compound  space group  system  experiment  theory  remark  result
TaAg  P4/mmm  -  -  AM05  -  E_f 0.33 eV/atom
InB2N2P  P3m1  -  -  LDA  -  calculated band gap 0.00 eV
MoCuNi₂  I4/mmm  lattice parameters set to MoPtNi₂ values  -  PBEsol  doubtful  bare c-axis plasma frequency ω_p,c 2.695 eV
Sc₄InN₅  I4/m  -  -  r²SCAN  without LO-TO splitting  highest phonon wavenumber at q = 0 (without LO–TO splitting) 561 cm⁻¹
NaAsS₂  R3̄m  -  -  PBEsol  -  conduction-band effective mass 0.22 m_0
Zr₂Sn  I4/mmm  -  -  PBEsol  -  mean atomic volume 21.8 Å³/atom
Ti₄Zn  I4/mmm  -  -  MACE-MPA-0 (machine-learned potential)  -  B_0 117 GPa
Hf₂ZrSSe₅  Cm  under biaxial strain of -1% in the (001) plane  -  rVV10  -  frequency of the lowest Γ-point optical mode (negative values denote imaginary frequencies) 52.26 cm⁻¹
CaZnSSe  Pmm2  -  -  PBEsol  -  conduction-band effective mass 0.22 m_0
BaP4  P21/c  -  -  PBEsol  -  frequency of the lowest Γ-point optical mode (negative values denote imaginary frequencies) -40.93 cm⁻¹
w-InN  -  +1.5% uniaxial strain parallel to [11̄00]  unstrained InN (P63mc): volume 15.39 Å³/atom (diffraction)  PBEsol+D3  -  mean atomic volume 15.7 Å³/atom
LaH₂Br  R3̄m  at 3 gigapascals  -  HSE06+D3  -  mean atomic volume 17.2 Å³/atom
AlSeI  C2/m  -  -  DD-r2SCANH  -  calculated band gap 3.85 eV
AgAlSSe  I212121  -  -  r²SCAN  -  conduction-band effective mass 0.21 m_0
Hf₃ZrCN₃  P4/mmm  -  -  r²SCAN  -  DOS within ~0.2 eV of E_F 0.274 states/eV per atom
CsRbKBi  F4̄3m  -  -  r2SCANh  -  calculated band gap 1.26 eV